| Crystal | Symmetry | System | Functional | Remark | Result | measured |
|---|---|---|---|---|---|---|
| tetragonal AlGa₃P₄ | P-4m2, #115 | with the lattice vectors of Ga₃AlAs₄ | r2SCAN | - | shear modulus (Hill average) 49.30 GPa; Young's modulus (Hill average) 112.1 GPa; elastic constant C11 123.1 GPa; elastic constant C12 5.28 GPa; elastic constant C13 26.27 GPa | - |
| cubic SnInNb₆ | Pm-3, #200 | - | MACE-MPA-0 (machine-learned potential) | - | shear modulus (Hill average) 61.93 GPa; Young's modulus (Hill average) 158.9 GPa; elastic constant C11 204.0 GPa; elastic constant C12 81.21 GPa; elastic constant C44 62.28 GPa | - |
| orthorhombic Co₂Fe₅ | Fmmm, #69 | - | MACE-MPA-0 (machine-learned potential) | - | shear modulus (Hill average) 98.68 GPa; Young's modulus (Hill average) 257.2 GPa; Poisson's ratio (Hill average) 0.303; longitudinal speed of sound in a polycrystal 6.593 km/s; transverse speed of sound in a polycrystal 3.504 km/s; elastic Debye temperature 513.2 K | - |
| hexagonal CdTe | - | - | LDA | - | shear modulus (Hill average) 13.57 GPa; Young's modulus (Hill average) 37.16 GPa; elastic constant C11 66.43 GPa; elastic constant C12 40.73 GPa; elastic constant C13 33.63 GPa | CdTe (F-43m): shear modulus 13.9 GPa (polycrystal); CdTe (zincblende, F-43m): Young's modulus 37 GPa |
| Pt4Zn3Si3 | P2/m | - | PET-OMAD-S (machine-learned potential) | - | shear modulus (Hill average) 50.12 GPa; Young's modulus (Hill average) 135.9 GPa | - |
| HfTiS4 | P-3m1 | - | LDA | - | shear modulus (Hill average) 33.45 GPa; Young's modulus (Hill average) 80.05 GPa; elastic constant C11 151.0 GPa; elastic constant C12 27.56 GPa; elastic constant C13 9.30 GPa; elastic constant C33 54.35 GPa | - |
| orthorhombic ZrHf₃N₄ | Cmmm, #65 | with the lattice vectors of Hf₃TiN₄ | PET-MAD-S 1.6 (machine-learned potential) | - | shear modulus (Hill average) 143.8 GPa; Young's modulus (Hill average) 369.4 GPa; Poisson's ratio (Hill average) 0.284; longitudinal speed of sound in a polycrystal 6.130 km/s; transverse speed of sound in a polycrystal 3.364 km/s; elastic Debye temperature 499.8 K | - |
| Ge | - | pressurized to 1.5 GPa | PET-OMAD-S (machine-learned potential) | - | shear modulus (Hill average) 39.00 GPa; Young's modulus (Hill average) 98.84 GPa; elastic constant C11 107.7 GPa; elastic constant C12 52.24 GPa; elastic constant C44 49.05 GPa; Poisson's ratio (Hill average) 0.267 | Ge (Fd-3m) at ambient pressure: shear modulus 55.7 GPa (isotropic average), Young's modulus 128 GPa, C11 128.5 GPa, Poisson's ratio 0.28; Ge (diamond, Fd-3m) at ambient pressure: C12 48.3 GPa (300 K), C44 67 GPa (single crystal) |
| hexagonal Al₂SeS | P-6m2, #187 | - | PET-MAD-S 1.6+D3(BJ) (machine-learned potential) | - | shear modulus (Hill average) 19.10 GPa; Young's modulus (Hill average) 48.11 GPa; elastic constant C11 110.8 GPa; elastic constant C12 32.48 GPa; elastic constant C13 10.07 GPa; elastic constant C33 32.74 GPa | - |
| orthorhombic NbRuBa₂O₆ | Pmmm, #47 | - | SevenNet-0 (machine-learned potential) | - | shear modulus (Hill average) 69.00 GPa; Young's modulus (Hill average) 178.8 GPa; Poisson's ratio (Hill average) 0.296; longitudinal speed of sound in a polycrystal 5.951 km/s; transverse speed of sound in a polycrystal 3.204 km/s; elastic Debye temperature 442.4 K | - |
| wurtzite GaAs | P63mc | - | GFN1-xTB (tight binding) | - | shear modulus (Hill average) 29.52 GPa; Young's modulus (Hill average) 75.09 GPa; elastic constant C11 97.96 GPa; elastic constant C12 37.30 GPa; elastic constant C13 26.57 GPa; elastic constant C33 117.0 GPa | GaAs (F-43m): shear modulus 46.6 GPa, Young's modulus 116 GPa |
| orthorhombic Al₄PAs₂Sb | Amm2, #38 | - | PET-MAD-S 1.6+D3(BJ) (machine-learned potential) | - | shear modulus (Hill average) 37.27 GPa; Young's modulus (Hill average) 94.22 GPa; highest zone-centre vibration of the computed cell 406.5 cm⁻¹; energy relative to the Pmm2 order 15.49 meV/atom | - |
| Mg3ZnO4 | Pm-3m | - | SevenNet-l3i5 (machine-learned potential) | - | shear modulus (Hill average) 91.77 GPa; Young's modulus (Hill average) 229.6 GPa; energy relative to the R-3m structure -3.95 meV/atom; Poisson's ratio (Hill average) 0.251; longitudinal speed of sound in a polycrystal 8.023 km/s; transverse speed of sound in a polycrystal 4.626 km/s | - |
| FeAs2 | Pnnm | on the lattice of RuAs2 | PET-MAD-S 1.6 (machine-learned potential) | - | shear modulus (Hill average) 96.24 GPa; Young's modulus (Hill average) 217.1 GPa; Poisson's ratio (Hill average) 0.128; longitudinal speed of sound in a polycrystal 5.790 km/s; transverse speed of sound in a polycrystal 3.782 km/s; elastic Debye temperature 480.7 K | unstrained FeAs2 (Pnnm): Debye temperature 510 K (single crystal, calorimetric, specific heat) |
| rhombohedral Sn₂Si₃C₄Ge | R3m, #160 | - | MACE-MPA-0 (machine-learned potential) | - | shear modulus (Hill average) 55.82 GPa; Young's modulus (Hill average) 147.3 GPa; elastic constant C11 201.9 GPa; elastic constant C12 88.94 GPa; elastic constant C13 97.85 GPa; elastic constant C33 265.8 GPa | - |
| trigonal Al₂Sc₃InN₆ | P3m1, #156 | - | SevenNet-0 (machine-learned potential) | - | shear modulus (Hill average) 53.64 GPa; Young's modulus (Hill average) 143.8 GPa; elastic constant C11 223.1 GPa; elastic constant C12 107.2 GPa; elastic constant C13 118.8 GPa; elastic constant C33 212.8 GPa | - |
| monoclinic GaAlIn₂S₆ | Cm, #8 | - | MACE-MPA-0+D3(BJ) (machine-learned potential) | - | shear modulus (Hill average) 26.14 GPa; Young's modulus (Hill average) 68.56 GPa; Poisson's ratio (Hill average) 0.311; longitudinal speed of sound in a polycrystal 4.793 km/s; transverse speed of sound in a polycrystal 2.509 km/s; elastic Debye temperature 304.1 K | - |
| tetragonal In₂TlP₃ | I-4m2, #119 | - | LDA | doubtful | shear modulus (Hill average) 28.82 GPa; Young's modulus (Hill average) 75.45 GPa; elastic constant C11 110.4 GPa; elastic constant C12 35.13 GPa; elastic constant C13 52.89 GPa; elastic constant C33 90.74 GPa | - |
| trigonal Ge₃Sb₄ | P31c, #159 | - | SevenNet-l3i5 (machine-learned potential) | - | shear modulus (Hill average) 6.39 GPa; Young's modulus (Hill average) 17.49 GPa; elastic constant C11 30.60 GPa; elastic constant C12 19.53 GPa; elastic constant C13 16.83 GPa; elastic constant C33 33.95 GPa | - |
| Hg4SeS3 | P-43m | - | PBEsol | doubtful | shear modulus (Hill average) 13.68 GPa; Young's modulus (Hill average) 38.05 GPa; elastic constant C11 67.08 GPa; elastic constant C12 53.55 GPa; elastic constant C44 21.85 GPa; Poisson's ratio (Hill average) 0.391 | - |
| Ag3AuCl4 | I4/mmm | - | PET-OMat-S (machine-learned potential) | - | shear modulus (Hill average) 4.96 GPa; Young's modulus (Hill average) 14.25 GPa; elastic constant C11 61.86 GPa; elastic constant C12 56.57 GPa; elastic constant C13 33.21 GPa; elastic constant C33 29.37 GPa | - |
| tetragonal ZrHfS₄ | I-4m2, #119 | - | PBEsol | - | shear modulus (Hill average) 34.07 GPa; Young's modulus (Hill average) 85.25 GPa; elastic constant C11 223.6 GPa; elastic constant C12 35.17 GPa; elastic constant C13 22.89 GPa | - |
| K2Ag2SeTe | P4mm | - | PBEsol | - | shear modulus (Hill average) 13.65 GPa; Young's modulus (Hill average) 35.40 GPa; elastic constant C11 56.88 GPa; elastic constant C12 9.08 GPa; elastic constant C13 21.31 GPa | - |
| Ni3B | R-3c | - | SevenNet-0 (machine-learned potential) | - | shear modulus (Hill average) 39.98 GPa; Young's modulus (Hill average) 111.8 GPa; elastic constant C11 235.7 GPa; elastic constant C12 164.3 GPa; elastic constant C13 154.4 GPa; elastic constant C33 236.7 GPa | - |
| Co2PdNi2 | R-3m | - | EAM (force field) | - | shear modulus (Hill average) 63.78 GPa; Young's modulus (Hill average) 170.2 GPa; elastic constant C11 273.6 GPa; elastic constant C12 126.7 GPa; elastic constant C13 110.5 GPa; elastic constant C33 301.8 GPa | - |
| cubic Si | Ia-3, #206 | - | LDA | - | shear modulus (Hill average) 63.69 GPa; Young's modulus (Hill average) 155.3 GPa; energy relative to the Cmcm structure 24.45 meV/atom; Poisson's ratio (Hill average) 0.220; Vickers hardness (empirical estimate) 9.618 GPa; longitudinal speed of sound in a polycrystal 8.212 km/s | Si (Fd-3m): shear modulus 66.6 GPa (isotropic aggregate from single-crystal elastic data), longitudinal speed of sound 9 km/s (293 K); Si (cubic, Fd-3m): Poisson's ratio 0.28, Knoop hardness 1150 kgf/mm² (298 K); Si (phase not stated): Young's modulus 160 GPa (membrane material) |
| trigonal Cd₂SSe | P3m1, #156 | - | r2SCAN | - | shear modulus (Hill average) 15.69 GPa; Young's modulus (Hill average) 42.99 GPa; elastic constant C11 77.11 GPa; elastic constant C12 46.70 GPa; elastic constant C13 40.41 GPa | - |
| trigonal Sn₆Ni₂Co | P-3m1, #164 | - | SevenNet-0 (machine-learned potential) | - | shear modulus (Hill average) 20.15 GPa; Young's modulus (Hill average) 55.98 GPa; elastic constant C11 109.4 GPa; elastic constant C12 69.28 GPa; elastic constant C13 73.15 GPa; elastic constant C33 104.6 GPa | - |
| tetragonal Ti₂BiNaO₆ | P4/mmm, #123 | - | PBEsol | - | shear modulus (Hill average) 89.20 GPa; Young's modulus (Hill average) 231.4 GPa; elastic constant C11 316.8 GPa; elastic constant C12 104.2 GPa; elastic constant C13 135.3 GPa | - |
| hexagonal GaInNi₈La₂ | P-6m2, #187 | - | MACE-MPA-0 (machine-learned potential) | - | shear modulus (Hill average) 47.09 GPa; Young's modulus (Hill average) 125.0 GPa; elastic constant C11 173.1 GPa; elastic constant C12 94.20 GPa; elastic constant C13 83.31 GPa; elastic constant C33 225.6 GPa | - |
| AlSb | - | - | PET-OMAD-S (machine-learned potential) | - | shear modulus (Hill average) 29.40 GPa; Young's modulus (Hill average) 73.12 GPa; energy relative to the I-4m2 structure -163.1 meV/atom | shear modulus 33 GPa (polycrystal, 298 K), Young's modulus 83 GPa (polycrystal, 298 K) |
| Mn6AlGe | P4/mmm | - | PET-OMat-S (machine-learned potential) | not the ground state; doubtful: it relaxed to a cell whose proportions differ from the given one's by over 8% | shear modulus (Hill average) 70.81 GPa; Young's modulus (Hill average) 183.1 GPa; elastic constant C11 288.1 GPa; elastic constant C12 23.46 GPa; elastic constant C13 130.2 GPa; elastic constant C33 181.4 GPa | - |